monoclinic Pt₂CuAl₅ (space group Pm, no. 6) was studied in DFT (r2SCAN), where its volume equals 14.6 Å³ per atom.

CaIn2PbBr6 (space group R3) (-3% uniaxial strain along [0001]) was studied in SevenNet-0 (machine-learned potential), where its volume equals 37.2 Å³ per atom.

Within hybrid DFT (HSE06), orthorhombic TaTiSi₄ (space group F222, no. 22) is found to have a volume of 14.1 Å³ per atom.

trigonal RaMgAsH (space group P3m1, no. 156) was studied in hybrid DFT (HSE06), where its volume equals 23.9 Å³ per atom.

orthorhombic In₂GaN₃ (space group Imm2, no. 44) was studied in PET-OMAD-S (machine-learned potential), where its volume equals 14.0 Å³ per atom.

orthorhombic Ag₂HgSnS₂Se₂ (space group Fmm2, no. 42) (+1.2% isotropic strain within the (001) plane) was studied in DFT (r2SCAN), where its volume equals 26.6 Å³ per atom.

Within SCAN+rVV10, Sr3Ca5As4 (space group C2) is found to have a volume of 29.1 Å³ per atom.

Within DFT (LDA), cubic Ca₂AgSn (space group Fm-3m, no. 225) is found to have a volume of 24.4 Å³ per atom.

orthorhombic Ta₄CuAu₂ (space group Cmmm, no. 65) was studied in EAM (force field), where its volume equals 17.6 Å³ per atom.

PdRhCo3 (space group Cmmm) was studied in PET-OMat-S (machine-learned potential), where its volume equals 12.5 Å³ per atom.

Within r2SCAN+D3(BJ), rhombohedral Zr₃N₂ (space group R-3c, no. 167) is found to have a volume of 14.3 Å³ per atom.

rhombohedral Ca₂Cu₃Si (space group R-3m, no. 166) was studied in DFT (PBEsol), where its volume equals 16.6 Å³ per atom.

Within DFT (PBEsol), orthorhombic CdHgSTe (space group Pmm2, no. 25) (+0.8% isotropic strain within the (001) plane) is found to have a volume of 29.4 Å³ per atom.

Within r2SCAN+rVV10+SOC, tetradymite (Bi₂Te₂S) (space group R-3m, no. 166) is found to have a volume of 31.7 Å³ per atom. Experiment gives Bi2Te2S (R-3m) a volume of 32.48 Å³/atom (diffraction).

Within DFT (LDA), HgMg3Te2Se2 (space group Amm2) is found to have a volume of 29.0 Å³ per atom.

tetragonal Sr₄ZnAu (space group P4/mmm, no. 123) was studied in DFT (PBEsol), where its volume equals 36.7 Å³ per atom.

Within DFT (PBEsol), Cu2Ga2Te3S (space group C2) is found to have a volume of 24.4 Å³ per atom.

cubic Ba₂LuPO₆ (space group Fm-3m, no. 225) (+1.6% isotropic strain within the (001) plane) was studied in optPBE-vdW, where its volume equals 13.2 Å³ per atom.

monoclinic Ga₄TeSeS₂ (space group Cm, no. 8) (-1% isotropic strain within the (100) plane) was studied in DFT (LDA), where its volume equals 23.6 Å³ per atom.

Within DFT (LDA), InCu3S2 (space group C2/m) is found to have a volume of 16.4 Å³ per atom.

Within hybrid DFT (HSE06), tetragonal Ra₂AuInO₄ (space group P4/mmm, no. 123) (-0.75% isotropic strain within the (110) plane) is found to have a volume of 18.8 Å³ per atom.

Within r2SCAN+D3(BJ), monoclinic NaTaOCl₄ (space group C2, no. 5) (-0.8% isotropic strain within the (100) plane) is found to have a volume of 22.1 Å³ per atom.

Ca4MgAg (space group P4/mmm) was studied in DFT (r2SCAN), where its volume equals 33.0 Å³ per atom.

Rh5Ni (space group P4/mmm) was studied in DFT (PBEsol), where its volume equals 13.0 Å³ per atom.